Calculated properties

formula & symmetry & case & method & remark & result & experiment \\
\hline
Cd$_4$SSe$_4$Zn & R3m, no. 160 & - & GGA-PBEsol & without LO-TO splitting & maximum zone-center phonon frequency (no LO-TO splitting) 280 cm^-1 & - \\
AlBrI$_2$ & Cm, no. 8 & - & BEEF-vdW & - & enthalpy of formation -1.02 eV per atom & - \\
H$_6$Rb$_3$Rh & Fm$\bar{3}$m, no. 225 & -2.4% [110] uniaxial strain & r2SCAN meta-GGA & - & calculated minimum direct band gap 3.431 eV & - \\
GeIr$_2$PY & I4mm, no. 107 & - & DFT-LDA & - & electronic density of states near the Fermi level (within about 0.2 eV) 0.365 states/eV per atom & - \\
AlSeSn & P4/nmm, no. 129 & - & GGA-PBEsol & - & enthalpy of formation -0.05 eV per atom & - \\
SrNiO3 & P63mc & - & TPSS & - & volume 12.2 Å³/atom & - \\
Mg$_3$SnTe$_4$ & P4/mmm, no. 123 & - & TASK & - & m$_h$* (harmonic average over directions) 0.077 mₑ & - \\
Sr5BaO6 & C2/m & - & HSE06+BSE & - & refractive index n at 589 nm with electron-hole interaction 2.030 & - \\
BaGaOP & P3m1, no. 156 & - & r2SCAN meta-GGA & doubtful & average electron effective mass 0.30 mₑ & - \\
AsLiO$_5$Zr & C2/c, no. 15 & - & AM05 & - & volume 13.7 Å³/atom & - \\
Sc$_2$ZnZr & P4mm, no. 99 & - & vdW-DF3-opt2 & - & enthalpy of formation -0.16 eV per atom & - \\
CsNaZnO2 & C2/c & - & r2SCAN meta-GGA & without LO-TO splitting & maximum zone-center phonon frequency (no LO-TO splitting) 507 cm^-1 & - \\
CdSbTeTl & R3m, no. 160 & - & r2SCAN meta-GGA & - & volume 36.5 Å³/atom & - \\
GdNiAs & P63/mmc & on the lattice of LaNiAs & GGA-PBEsol & - & total magnetic moment per atom 2.37 Bohr magnetons per atom & - \\
AgMo$_2$Pt & Pmm2, no. 25 & - & BEEF-vdW & - & electronic density of states near the Fermi level (within about 0.2 eV) 0.623 states/eV per atom; average electron speed at the Fermi level 3.839 10⁵ m/s & - \\
HfInPd & Cmcm, no. 63 & - & HSE06 hybrid DFT & doubtful: it includes the strain energy of another functional's geometry & enthalpy of formation -0.61 eV per atom & - \\
BaMnO$_2$ & Cmcm, no. 63 & keeping the BaCuO$_2$ lattice & r2SCAN meta-GGA & - & lowest q = 0 optical phonon frequency ν$_{opt}$ (minus sign if imaginary) 66.51 cm^-1 & - \\
CGe$_3$ & P$\bar{3}$m1, no. 164 & keeping the Si$_3$C lattice & HSE06 hybrid DFT & without LO-TO splitting & maximum zone-center phonon frequency (no LO-TO splitting) 760 cm^-1 & - \\
Br$_2$Mg & I$\bar{4}$2d, no. 122 & - & HSE06+BSE & - & E$_b$ (lowest direct exciton) 0.744 eV; lowest dipole-allowed exciton energy 4.793 eV; refractive index n at 589 nm with electron-hole interaction 1.882 & - \\
AgCl$_6$CsFrSc & F$\bar{4}$3m, no. 216 & - & PBEsol+SOC & - & calculated minimum direct band gap 3.175 eV & - \\
Ag2Al & P-62m & - & HSE06 hybrid DFT & - & calculated energy band gap 0.00 eV & - \\
zinc-blende GaN & - & -1.5% [111] uniaxial strain & DFT-LDA & - & ΔE vs. the undeformed cell 2.912 meV per atom; uniaxial stress (tension positive) -5.549 GPa & - \\
Sr$_{3}$AsClBr$_{2}$ & P4/mmm & - & HSE06 hybrid DFT & - & bulk elastic modulus 32 GPa & - \\
AuO$_2$Rb & C2/m, no. 12 & - & r2SCAN meta-GGA & - & volume 18.5 Å³/atom & AuO2Rb (Cmcm): volume = 20.89 Å³/atom (diffraction) \\
Ti2MoAlN2 & Imm2 & at 12 GPa & GGA-PBEsol & without LO-TO splitting & maximum zone-center phonon frequency (no LO-TO splitting) 717 cm^-1 & - \\
F$_5$GaLi$_2$ & P4/mmm, no. 123 & - & GGA-PBEsol & - & average electron effective mass 0.65 mₑ & - \\
AlGa$_4$P$_4$Sb & Imm2, no. 44 & - & PBEsol+D3(BJ) & - & m$_h$* (harmonic average over directions) 0.303 mₑ & - \\
Cr$_3$MoTi$_2$ & R$\bar{3}$m, no. 166 & - & OFR2 & - & calculated energy band gap 0.00 eV & - \\
PbSeSnTe & C2/m, no. 12 & - & HSE06 hybrid DFT & - & enthalpy of formation -0.42 eV per atom & - \\
ScBiSbInO6 & R3 & at 4 GPa & HSE06 hybrid DFT & - & calculated energy band gap 3.91 eV & - \\
Mo2RuCu & Cmmm & on the lattice of Ta2RuCu & r2SCAN meta-GGA & - & mean nearest-neighbor separation 2.747 angstrom; mean Mo-site bond distance (CN = 12) 2.795 angstrom & - \\
HfO$_6$Sc$_2$Zn & R3, no. 146 & - & HLE16 & - & mean electronic dielectric constant ε$_∞$ 4.291; static refractive index n(0) averaged over directions 2.071; double refraction (n$_e$ − n$_o$) -0.075 & - \\